Benchmark for TlInP2Se6 (P-1)

Volume. In the lab it is 26.06 Å³/atom (175 K, diffraction). Calculations give 26.54 Å³/atom with optB86b-vdW, 30.65 Å³/atom with vdW-DF2, 28.23 Å³/atom with DFT-r2SCAN, 28.21 Å³/atom with MS2, 26.65 Å³/atom with r2SCAN+rVV10, 25.89 Å³/atom with vdW-DF-cx, 26.64 Å³/atom with rev-vdW-DF2, 27.7 Å³/atom with revTPSS, 29.3 Å³/atom with LAK, 27.24 Å³/atom with optB88-vdW, 30.49 Å³/atom with BEEF-vdW, 24.68 Å³/atom with DFT (LDA), 26.22 Å³/atom with DFT-PBEsol and 28.2 Å³/atom with r2SCANh.